Calculated properties

[r²SCAN] B1 ScS (remark: without LO-TO splitting): highest-frequency Γ mode without LO–TO splitting = 315 cm-1
[GGA-PBE] LiScO2 (lithium scandium oxide) in #194 (remark: without LO-TO splitting): highest-frequency Γ mode without LO–TO splitting = 905 cm-1
[MACE-MPA-0 (machine-learned potential)] RuFeNiSi6 (ruthenium iron nickel silicide) in #44 (remark: without LO-TO splitting): highest-frequency Γ mode without LO–TO splitting = 359 cm-1
[SCAN] tetragonal PbTiO3 in P4mm, +1.6% uniaxial strain along [001] (remark: doubtful: it relaxed to a cell whose proportions differ from the given one's by over 8%; without LO-TO splitting): highest-frequency Γ mode without LO–TO splitting = 701 cm-1; vs lab value: unstrained PbTiO3 (tetragonal, P4mm): highest zone-centre phonon = 794 cm⁻¹ (single crystal, A1(LO3) mode, Raman)
[GGA-PBEsol] t-HfO2, uniaxially strained by -2% along [001] (remark: without LO-TO splitting): highest-frequency Γ mode without LO–TO splitting = 685 cm-1; vs lab value: unstrained HfO2 (P21/c): highest zone-centre phonon = 773 cm⁻¹ (Raman scattering)
[PET-MAD-S 1.6 (machine-learned potential)] LuAgSSe in #109 (remark: without LO-TO splitting): highest-frequency Γ mode without LO–TO splitting = 265 cm-1
[revPBE] BSb in F-43m (remark: without LO-TO splitting): highest-frequency Γ mode without LO–TO splitting = 578 cm-1
[rigid-ion Morse (force field)] CoSc2SnO6 (cobalt scandium tin oxide) in #187 (remark: without LO-TO splitting): highest-frequency Γ mode without LO–TO splitting = 748 cm-1
[GGA-PBEsol] MgCdZnO3 (magnesium cadmium zinc oxide) in #8 (remark: without LO-TO splitting): highest-frequency Γ mode without LO–TO splitting = 532 cm-1
[LDA] CsCl-type CsH in #221 (remark: without LO-TO splitting): highest-frequency Γ mode without LO–TO splitting = 426 cm-1
[GGA-PBE] ordered CdSe0.5Te0.5 in #160 (remark: without LO-TO splitting): highest-frequency Γ mode without LO–TO splitting = 163 cm-1
[PBE+rVV10L] 1T-HfSe2 in #164, (0001) biaxial strain, ε = +3% (remark: without LO-TO splitting): highest-frequency Γ mode without LO–TO splitting = 199 cm-1
[PBE+D3] wurtzite CdS in P63mc (remark: without LO-TO splitting): highest-frequency Γ mode without LO–TO splitting = 306 cm-1; vs lab value: CdS (F-43m): highest zone-centre phonon = 246 cm⁻¹ (film, 4.1 nm, 100 K, in situ resonant Raman)
[PET-OMat-S (machine-learned potential)] Hf2TiNbN4 (hafnium titanium niobium nitride) in #47 (remark: without LO-TO splitting): highest-frequency Γ mode without LO–TO splitting = 553 cm-1
[r²SCAN] CaAl2Si2 (calcium aluminum silicide) in #164, +3% (0001) biaxial strain, out-of-plane dimension fixed (remark: without LO-TO splitting): highest-frequency Γ mode without LO–TO splitting = 348 cm-1
[r²SCAN] NbP (niobium phosphide) in #109, +1% (001) biaxial strain, out-of-plane dimension fixed (remark: without LO-TO splitting): highest-frequency Γ mode without LO–TO splitting = 381 cm-1; vs lab value: unstrained NbP (I41md): highest zone-centre phonon = 391 cm⁻¹ (single crystal, Raman at room temperature)
[GGA-PBE] NiP in P63/mmc, on the lattice of NiAs (remark: without LO-TO splitting): highest-frequency Γ mode without LO–TO splitting = 259 cm-1
[PBE+D3(BJ)] SrSeS in #9 (remark: without LO-TO splitting): highest-frequency Γ mode without LO–TO splitting = 318 cm-1
[SevenNet-0 (machine-learned potential)] Al-Cu compound AlCu in #166 (remark: without LO-TO splitting): highest-frequency Γ mode without LO–TO splitting = 317 cm-1
[GGA-PBE] LaIrGe3 (lanthanum iridium germanide) in #107, at 2 GPa (remark: without LO-TO splitting): highest-frequency Γ mode without LO–TO splitting = 254 cm-1
[LDA] cassiterite (SnO2) (remark: without LO-TO splitting): highest-frequency Γ mode without LO–TO splitting = 744 cm-1; vs lab value: highest zone-centre phonon = 779.5 cm⁻¹ (rutile, powder, 80 K, Raman spectroscopy)
[PET-OMat-S (machine-learned potential)] Mn-Ru-Co-Pb compound MnRuCo2Pb2 in #164 (remark: without LO-TO splitting): highest-frequency Γ mode without LO–TO splitting = 187 cm-1
[SevenNet-0 (machine-learned potential)] FeCoNi2 in Pmmm (remark: without LO-TO splitting): highest-frequency Γ mode without LO–TO splitting = 270 cm-1
[SevenNet-0 (machine-learned potential)] ZrTaGe2Si2 in C2 (remark: without LO-TO splitting): highest-frequency Γ mode without LO–TO splitting = 285 cm-1